Formula	Symmetry	Case	Functional	Result	expt.
Co₃Ni₃Cd₂C₂ (cobalt nickel cadmium carbide)	Pmmm	-	DFT-PBE	lattice constant a 3.778 Å; b-axis lattice constant 3.908 Å; c-axis length 7.682 Å; D_calc 8.810 g cm⁻³; average nearest-neighbor distance 2.069 Å	-
W₆ZnSiSe₆	P6̄	+1.5% [0001] uniaxial strain	DFT-PBE	lattice constant a 8.247 Å; c-axis length 4.665 Å; D_calc 10.10 g cm⁻³; average nearest-neighbor distance 2.663 Å; shortest center-to-vertex distance in the W coordination polyhedron 2.591 Å; distance from W to its farthest first-shell neighbor 2.813 Å	-
CoSbO₄	I4̄m2	-	DFT-PBE	lattice constant a 3.919 Å; c-axis length 9.340 Å; D_calc 5.664 g cm⁻³; average nearest-neighbor distance 1.944 Å; shortest center-to-vertex distance in the Co coordination polyhedron 1.896 Å; distance from Co to its farthest first-shell neighbor 1.989 Å	-
ordered Ga₀.₅Al₀.₅P₀.₅Sb₀.₅	R3m	under biaxial strain of -2.25% in the (0001) plane	DFT-PBEsol	lattice constant a 4.007 Å; c-axis length 20.43 Å; D_calc 4.375 g cm⁻³; average nearest-neighbor distance 2.427 Å; shortest center-to-vertex distance in the Ga coordination polyhedron 2.423 Å; distance from Ga to its farthest first-shell neighbor 2.630 Å	-
wurtzite AlP	P63mc	-	DFT-PBEsol	lattice constant a 3.861 Å; c-axis length 6.339 Å; D_calc 2.352 g cm⁻³; average nearest-neighbor distance 2.366 Å; shortest center-to-vertex distance in the P coordination polyhedron 2.366 Å; distance from P to its farthest first-shell neighbor 2.376 Å	AlP (sphalerite, F-43m): density 2.36 g/cm³ (X-ray density)
MnSiN2	Pna21	-0.5% biaxial strain in the (010) plane	DFT-r2SCAN	lattice constant a 5.210 Å; b-axis lattice constant 6.479 Å; c-axis length 5.050 Å; D_calc 4.327 g cm⁻³; average nearest-neighbor distance 1.826 Å; shortest center-to-vertex distance in the N coordination polyhedron 1.733 Å	MnSiN2 (Pna21): a = 5.268, b = 6.513, c = 5.074 Å (293 K, powder XRD, on the paper's own axes); unstrained MnSiN2 (β-NaFeO2 type, Pna21): density 4.22 g/cm³ (directly measured, not X-ray)
rock-salt BaS	Fm-3m	-	DFT-PBEsol	lattice constant a 6.343 Å; D_calc 4.410 g cm⁻³; average nearest-neighbor distance 3.171 Å; shortest distance between barium and a neighbouring atom 3.171 Å	a = 6.37 Å (face-centered cubic), density 4.25 g/cm³
ordered LiGa₀.₅Al₀.₅O₂	C2/m	under biaxial strain of +2% in the (001) plane	DFT-PBE	lattice constant a 9.992 Å; b-axis lattice constant 2.943 Å; c-axis length 4.974 Å; D_calc 4.041 g cm⁻³; average nearest-neighbor distance 1.985 Å; shortest center-to-vertex distance in the Al coordination polyhedron 1.928 Å	-
ordered Sn₀.₇₅Ge₀.₂₅O₂	C2/m	under biaxial strain of -3% in the (001) plane	DFT-PBEsol	lattice constant a 9.032 Å; b-axis lattice constant 6.089 Å; c-axis length 4.885 Å; D_calc 6.882 g cm⁻³; average nearest-neighbor distance 1.952 Å; shortest center-to-vertex distance in the Sn coordination polyhedron 2.011 Å	-
NbW₃C₄ (niobium tungsten carbide)	Imm2	under biaxial strain of +3% in the (100) plane	DFT-PBE	lattice constant a 2.898 Å; b-axis lattice constant 11.78 Å; c-axis length 5.275 Å; D_calc 12.78 g cm⁻³; average nearest-neighbor distance 2.236 Å; shortest center-to-vertex distance in the C coordination polyhedron 2.220 Å	-
CoPd₂NiGe₄ (cobalt palladium nickel germanide)	Pm	under biaxial strain of -1.5% in the (001) plane	DFT-PBE	lattice constant a 5.529 Å; b-axis lattice constant 3.395 Å; c-axis length 6.283 Å; D_calc 8.742 g cm⁻³; average nearest-neighbor distance 2.400 Å; shortest center-to-vertex distance in the Pd coordination polyhedron 2.462 Å	-
Gd₃Si₂O₈Cl	C2/c	-	PBE+U	lattice constant a 14.07 Å; b-axis lattice constant 6.322 Å; c-axis length 8.685 Å; conventional-cell β 98.30 °	-
In₂AlSb₃ (indium aluminum antimonide)	Imm2	-	DFT-PBEsol	lattice constant a 4.520 Å; b-axis lattice constant 13.55 Å; c-axis length 6.395 Å; D_calc 5.272 g cm⁻³; average nearest-neighbor distance 2.717 Å	-
TiPtSi₂ (titanium platinum silicide)	Pm	+1% [100] uniaxial strain	DFT-PBEsol	lattice constant a 5.648 Å; b-axis lattice constant 3.342 Å; c-axis length 12.87 Å; D_calc 8.179 g cm⁻³; average nearest-neighbor distance 2.492 Å; shortest center-to-vertex distance in the Ti coordination polyhedron 2.523 Å	-
CaCuOS	Pmmm	at p = 1.5 GPa	DFT-PBE	lattice constant a 3.647 Å; b-axis lattice constant 4.062 Å; c-axis length 4.436 Å; D_calc 3.833 g cm⁻³; average nearest-neighbor distance 2.252 Å; shortest center-to-vertex distance in the Cu coordination polyhedron 2.031 Å	-
Ge₃Si₂C₃	Pm	under biaxial strain of +1.6% in the (100) plane	DFT-PBEsol	lattice constant a 4.766 Å; b-axis lattice constant 3.403 Å; c-axis length 6.901 Å; D_calc 4.601 g cm⁻³; average nearest-neighbor distance 1.865 Å; shortest center-to-vertex distance in the C coordination polyhedron 1.552 Å	-
ZrNb₃Si₄ (zirconium niobium silicide)	Pm	at p = 2 GPa	DFT (LDA)	lattice constant a 5.038 Å; b-axis lattice constant 3.698 Å; c-axis length 6.521 Å; D_calc 6.593 g cm⁻³; average nearest-neighbor distance 2.494 Å; average Nb-site bond length (7 nearest neighbors) 2.634 Å	-
Ga₅AlAs₆ (gallium aluminum arsenide)	P3m1	-1.6% [11̄00] uniaxial strain	DFT-PBE	lattice constant a 4.032 Å; c-axis length 19.99 Å; D_calc 4.817 g cm⁻³; average nearest-neighbor distance 2.478 Å; shortest center-to-vertex distance in the Al coordination polyhedron 2.471 Å; distance from Al to its farthest first-shell neighbor 2.483 Å	-
BiPd	Cmc21	+0.5% biaxial strain in the (001) plane	DFT-PBE	lattice constant a 8.968 Å; b-axis lattice constant 7.357 Å; c-axis length 10.70 Å; D_calc 11.87 g cm⁻³; average nearest-neighbor distance 2.899 Å; shortest center-to-vertex distance in the Pd coordination polyhedron 2.883 Å	BiPd (Cmc21): a = 8.707, b = 7.203, c = 10.662 Å (diffraction, on the paper's own axes); unstrained BiPd (sobolevskite, P63/mmc): density 11.88 g/cm³ (X-ray density)
ordered Ga₀.₂₅Al₀.₇₅N	P3m1	-0.8% [0001] uniaxial strain	DFT-PBEsol	lattice constant a 3.135 Å; c-axis length 10.00 Å; D_calc 4.032 g cm⁻³; average nearest-neighbor distance 1.898 Å; shortest center-to-vertex distance in the Ga coordination polyhedron 1.923 Å; distance from Ga to its farthest first-shell neighbor 1.958 Å	-
TaNbO4	Cmmm	-	DFT-PBEsol	lattice constant a 6.972 Å; b-axis lattice constant 6.979 Å; c-axis length 2.880 Å; D_calc 8.008 g cm⁻³; average nearest-neighbor distance 2.013 Å	-
AlBNAs	P6̄m2	at p = 0.5 GPa	r²SCAN+D3(BJ)	lattice constant a 3.230 Å; c-axis length 7.455 Å; D_calc 3.124 g cm⁻³; average nearest-neighbor distance 1.865 Å; average Al-site bond length (3 nearest neighbors) 1.865 Å	-
cubic sodium niobium oxide	-	-	DFT (LDA)	lattice constant a 3.916 Å; D_calc 4.531 g cm⁻³; average nearest-neighbor distance 2.120 Å; shortest distance between niobium and a neighbouring atom 1.958 Å	a = 3.9 Å (perovskite, cubic perovskite cell); NaNbO3 (orthorhombic, Pbcm): density 4.55 g/cm³
Si2CO6	C2	+2% uniaxial strain along [010]	DFT-PBE	lattice constant a 7.652 Å; b-axis lattice constant 4.977 Å; c-axis length 5.102 Å; D_calc 2.807 g cm⁻³; average nearest-neighbor distance 1.496 Å; shortest center-to-vertex distance in the O coordination polyhedron 1.397 Å	-
Pb₂AlTaO₆ (lead aluminum tantalum oxide)	P4/mmm	under biaxial strain of -0.5% in the (001) plane	DFT-PBE	lattice constant a 3.967 Å; c-axis length 7.941 Å; D_calc 9.547 g cm⁻³; average nearest-neighbor distance 2.105 Å; shortest center-to-vertex distance in the Pb coordination polyhedron 2.622 Å; distance from Pb to its farthest first-shell neighbor 3.004 Å	-
RbEuBr₃ (rubidium europium bromide)	Cmcm	-	PBE+U	lattice constant a 4.526 Å; b-axis lattice constant 15.06 Å; c-axis length 11.31 Å	-
GdPtZn intermetallic	Pnma	-	PBE+U	lattice constant a 7.118 Å; b-axis lattice constant 4.129 Å; c-axis length 8.284 Å	-
W₂NbCrN₄ (tungsten niobium chromium nitride)	P3m1	under biaxial strain of -1% in the (0001) plane	DFT-r2SCAN	lattice constant a 2.812 Å; c-axis length 22.57 Å; D_calc 12.22 g cm⁻³; average nearest-neighbor distance 2.120 Å; shortest center-to-vertex distance in the Cr coordination polyhedron 2.042 Å; distance from Cr to its farthest first-shell neighbor 2.092 Å	-
Ca₃SiS	P3m1	at p = 2 GPa	DFT-PBEsol	lattice constant a 4.523 Å; D_calc 2.362 g cm⁻³; average nearest-neighbor distance 2.850 Å; average distance from the Ca site to its first coordination shell 3.090 Å	-
wurtzite indium(III) antimonide	-	under biaxial strain of +0.5% in the (112̄0) plane	DFT-PBE	lattice constant a 4.694 Å; c-axis length 7.738 Å; D_calc 5.344 g cm⁻³; average nearest-neighbor distance 2.875 Å; shortest center-to-vertex distance in the Sb coordination polyhedron 2.875 Å; distance from Sb to its farthest first-shell neighbor 2.890 Å	InSb (P63mc): a = 4.571, c = 7.522 Å (nanostructure, X-ray diffraction); unstrained InSb (zinc blende, F-43m): density 5.74 g/cm³ (solid at melting point)
Cr₃NiSb₄ (chromium nickel antimonide)	P3̄m1	-	DFT-r2SCAN	lattice constant a 4.029 Å; c-axis length 11.56 Å; D_calc 7.168 g cm⁻³; average nearest-neighbor distance 2.710 Å	-
NaAlCrO₄ (sodium aluminum chromium oxide)	P2₁3	-	PBE+U	lattice constant a 7.660 Å	-